Computed values

DFT (PBEsol) gives monoclinic Cu4Cd2Si2TeSe7 (Cm) an E_form of -0.24 eV/atom.
rSCAN predicts that monoclinic Nb2VO6 (C2/m) (remark: doubtful: it includes the strain energy of another functional's geometry) has an E_form of -2.80 eV/atom.
r2SCAN meta-GGA gives keithconnite (Pd20Te7) an E_form of -0.29 eV/atom.
DFT (PBEsol) predicts that η-Ti3N2 has an E_form of -1.65 eV/atom.
r2SCAN meta-GGA predicts that rhombohedral MnFe3Ni (R3m) (remark: doubtful: it includes the strain energy of another functional's geometry) has an E_form of 0.33 eV/atom.
AM05 predicts that tetragonal MoWFe6Si4 (I4/mmm) (remark: doubtful: it includes the strain energy of another functional's geometry) has an E_form of -0.51 eV/atom.
DFT-LDA gives CdHg2SSe2 (Cmc21) (remark: doubtful: it includes the strain energy of another functional's geometry) an E_form of -0.35 eV/atom.
r2SCAN+SOC gives monoclinic Ca2PdAu (P2_1/m) (remark: doubtful: it includes the strain energy of another functional's geometry) an E_form of -0.79 eV/atom.
DFT (PBEsol) predicts that CaBiO2I (Cmcm) has an E_form of -1.94 eV/atom.
r2SCAN+SOC gives Bi2AsTe (R-3m) (remark: doubtful: it includes the strain energy of another functional's geometry) an E_form of 0.00 eV/atom.
DFT (PBEsol) predicts that triclinic Co6Ni5 (P-1) has an E_form of 0.00 eV/atom.
HSE06 hybrid DFT predicts that Ca2Al3Ga5 (C222) (remark: doubtful: it includes the strain energy of another functional's geometry) has an E_form of -0.36 eV/atom.
r2SCAN+rVV10+SOC predicts that triclinic Ti4CN2 (P1) (remark: doubtful: it includes the strain energy of another functional's geometry) has an E_form of -1.50 eV/atom.
DFT (PBEsol) gives tetragonal KAuC2 (P4/mmm) an E_form of 0.25 eV/atom.
vdW-DF3-opt1 predicts that trigonal Pb3Sn3S2Se4 (P-3m1) (remark: doubtful: it includes the strain energy of another functional's geometry) has an E_form of -0.55 eV/atom.
rVV10 predicts that tetragonal CrPt12Pd3 (P4/mmm) (remark: doubtful: it includes the strain energy of another functional's geometry) has an E_form of -0.04 eV/atom.
HSE06 hybrid DFT gives Fe3Co2Ni (P3m1) (remark: not the ground state; doubtful: it includes the strain energy of another functional's geometry) an E_form of 0.10 eV/atom.
HSE06 hybrid DFT gives tetragonal CuCd2GaTe4 (I-42m) an E_form of -0.49 eV/atom.
DFT-LDA predicts that monoclinic Al2Ga4Te3S3 (Cm) has an E_form of -0.56 eV/atom.
HSE06 hybrid DFT predicts that orthorhombic Sc8BiSbTe6 (Fmm2) has an E_form of -1.27 eV/atom.
PET-MAD-S 1.6+D3(BJ) (machine-learned potential) gives TaOsSb (F-43m) an E_form of -0.33 eV/atom.
DFT (PBEsol) predicts that trigonal Sc2GaF9 (P-3m1) has an E_form of -3.53 eV/atom.
MACE-MPA-0 (machine-learned potential) gives Sc8C4N (R-3m) an E_form of -0.71 eV/atom.
DFT (PBEsol) predicts that hexagonal MgO (P6_3mc) has an E_form of -2.63 eV/atom. Measurements on MgO (Fm-3m) find a formation enthalpy of -603 kJ/mol (from combustion enthalpy of the element).
DFT (PBEsol) predicts that orthorhombic Zr4V8W4CN7 (Fmm2) has an E_form of -0.80 eV/atom.
r2SCAN meta-GGA gives monoclinic CaNb2O6 (C2/m) an E_form of -3.11 eV/atom. Experimentally, CaNb2O6 (Pbcn) has a formation enthalpy of -2664 kJ/mol (powder, 298.15 K).
r2SCAN+D3(BJ)-ATM gives monoclinic SrTcO3 (C2/m) an E_form of -2.31 eV/atom.
DFT-LDA gives MgRuIrGe (F-43m) (remark: doubtful: it includes the strain energy of another functional's geometry) an E_form of -0.28 eV/atom.
DFT-LDA gives OsOBrCl (C2/c) an E_form of -1.10 eV/atom.
HSE06 hybrid DFT gives monoclinic InGa4P4As (Cm) an E_form of -0.46 eV/atom.
DFT-LDA gives Ti3Pd4In2 (P-3m1) (remark: doubtful: it includes the strain energy of another functional's geometry) an E_form of -0.53 eV/atom.
PET-OMat-S+D3(BJ) (machine-learned potential) gives a sheet of Bi2Sb4SeTe8 (Cm) (1 layer) an E_form of -0.10 eV/atom.